## rhombohedral potassium niobium oxide, In on the Nb site (In(Nb)), 1 of 7 replaced
DFT (PBEsol) results
cell length a: 5.694 angstrom
unit-cell parameter c: 6.983 angstrom
⟨dNN⟩ (dopant site, 6-fold coordination): 2.136 angstrom
volume change per atom: 1.883 %

## Ti3Hf2C2N3 (R-3m), W substituting for Hf, 1 in 8
r2SCAN meta-GGA results
cell length a: 3.107 angstrom
unit-cell parameter c: 37.92 angstrom
⟨dNN⟩ (dopant site, 6-fold coordination): 2.210 angstrom
volume change per atom: -0.916 %

## BaScIrO6 (P312)
r2SCAN meta-GGA results
cell length a: 5.341 angstrom
unit-cell parameter c: 5.679 angstrom

## WO3 (R-3c)
r2SCAN meta-GGA results
cell length a: 5.253 angstrom
unit-cell parameter c: 13.19 angstrom
ρ: 7.327 g/cc
mean nearest-neighbour distance: 1.906 angstrom
average nearest-neighbor distance around W (CN = 6): 1.906 angstrom
experimental value: WO3 (monoclinic, P21/c): density = 7.2 g/cm³

## Ga2BN2As (Imm2)
HSE06 hybrid DFT results
cell length a: 3.262 angstrom
b: 9.359 angstrom
unit-cell parameter c: 4.761 angstrom
ρ: 5.785 g/cc
mean nearest-neighbour distance: 1.803 angstrom
average nearest-neighbor distance around As (CN = 2): 2.064 angstrom

## Au2SnSb2 (R-3m)
r2SCAN meta-GGA results
cell length a: 4.149 angstrom
unit-cell parameter c: 24.24 angstrom
ρ: 10.43 g/cc
mean nearest-neighbour distance: 2.850 angstrom
min. internuclear distance: 2.846 angstrom

## strontium peroxide (SrO2) (Cmcm), Rb on the Sr site (Rb(Sr)), 1 of 12 replaced
r2SCAN meta-GGA results
cell length a: 5.258 angstrom
b: 8.182 angstrom
unit-cell parameter c: 4.943 angstrom
⟨dNN⟩ (dopant site, 8-fold coordination): 2.764 angstrom
volume change per atom: 1.989 %

## CoPtCu (I4mm)
DFT (PBEsol) results
cell length a: 2.671 angstrom
unit-cell parameter c: 10.48 angstrom
ρ: 14.11 g/cc
mean nearest-neighbour distance: 2.524 angstrom
min. internuclear distance: 2.500 angstrom

## ZnSb2Te (R3m), I on the Te site (I(Te)), 1 of 7 replaced
r2SCAN+D3(BJ) results
cell length a: 4.231 angstrom
unit-cell parameter c: 24.47 angstrom
⟨dNN⟩ (dopant site, 3-fold coordination): 2.765 angstrom
volume change per atom: 1.843 %

## Cu2GeS3 (Imm2), In substituting for Ge, 1 in 5
r2SCAN meta-GGA results
cell length a: 3.733 angstrom
b: 11.20 angstrom
unit-cell parameter c: 5.333 angstrom
⟨dNN⟩ (dopant site, 4-fold coordination): 2.476 angstrom
volume change per atom: 1.575 %

## CaCrP2O7 (P-1)
HSE06 hybrid DFT results
remark: not the ground state
cell length a: 6.194 angstrom
b: 6.495 angstrom
unit-cell parameter c: 7.220 angstrom

## chalcopyrite silver indium diselenide, S on the Se site (S(Se)), 1 of 20 replaced
r2SCAN meta-GGA results
cell length a: 6.138 angstrom
unit-cell parameter c: 11.84 angstrom
⟨dNN⟩ (dopant site, 4-fold coordination): 2.520 angstrom
volume change per atom: -0.682 %

## NbCr2 (I41/amd)
r2SCAN meta-GGA results
cell length a: 4.874 angstrom
unit-cell parameter c: 6.909 angstrom
ρ: 7.968 g/cc
mean nearest-neighbour distance: 2.577 angstrom
average nearest-neighbor distance around Nb (CN = 16): 2.892 angstrom
experimental value: NbCr2 (Fd-3m): density = 7.7 g/cm³

## MnNi3Ga2 (P-3m1)
DFT (PBEsol) results
cell length a: 4.037 angstrom
unit-cell parameter c: 4.989 angstrom
ρ: 8.738 g/cc
mean nearest-neighbour distance: 2.444 angstrom
min. internuclear distance: 2.419 angstrom

## Au3Al2 (Pnma), Cu on the Au site (Cu(Au)) (next to 6 Al and 4 Au), 1 of 24 replaced
r2SCAN meta-GGA results
cell length a: 11.97 angstrom
b: 3.666 angstrom
unit-cell parameter c: 7.993 angstrom
⟨dNN⟩ (dopant site, 10-fold coordination): 2.711 angstrom
volume change per atom: -0.837 %

## Ti3Ge (I4/mmm)
r2SCAN meta-GGA results
cell length a: 3.874 angstrom
unit-cell parameter c: 8.562 angstrom

## CaAl2O4 (P21/m), Ni substituting for Ca, 1 in 4
HSE06 hybrid DFT results
cell length a: 5.563 angstrom
b: 3.757 angstrom
unit-cell parameter c: 7.003 angstrom
volume change per atom: -0.928 %

## ordered Hf3In0.75Ga0.25 (P4/mmm)
r2SCAN meta-GGA results
cell length a: 4.385 angstrom
unit-cell parameter c: 17.52 angstrom

## ordered Sn0.25Ge0.5Si0.25Se2 (P2), Cl on the Se site (Cl(Se)) (next to 1 Si and 1 Sn), 1 of 16 replaced
HSE06 hybrid DFT results
cell length a: 5.973 angstrom
b: 9.823 angstrom
unit-cell parameter c: 6.168 angstrom
⟨dNN⟩ (dopant site, 2-fold coordination): 2.617 angstrom
volume change per atom: 2.681 %

## chalcopyrite copper indium sulfide (I-42d), Be on the Cu site (Be(Cu)), 1 of 8 replaced
r2SCAN meta-GGA results
cell length a: 5.527 angstrom
unit-cell parameter c: 11.08 angstrom
⟨dNN⟩ (dopant site, 4-fold coordination): 2.148 angstrom
volume change per atom: -0.252 %

## MgFeF4 (C2/c), O on the F site (O(F)) (next to 1 Fe and 2 Mg), 1 of 16 replaced
r2SCAN meta-GGA results
cell length a: 6.828 angstrom
b: 10.68 angstrom
unit-cell parameter c: 4.917 angstrom
⟨dNN⟩ (dopant site, 3-fold coordination): 2.006 angstrom
volume change per atom: -2.215 %

## magnesium hexafluorotitanate (MgTiF6) (P-31c)
r2SCAN meta-GGA results
cell length a: 4.930 angstrom
unit-cell parameter c: 9.136 angstrom

## US2O9 (P-1)
DFT (PBEsol) results
cell length a: 6.610 angstrom
b: 6.878 angstrom
unit-cell parameter c: 8.106 angstrom
experimental value: a = 6.478, b = 6.842, c = 8.001 Å (on the paper's own axes)

## In4NAs3 (P2_1)
r2SCAN meta-GGA results
cell length a: 7.135 angstrom
b: 7.128 angstrom
unit-cell parameter c: 7.147 angstrom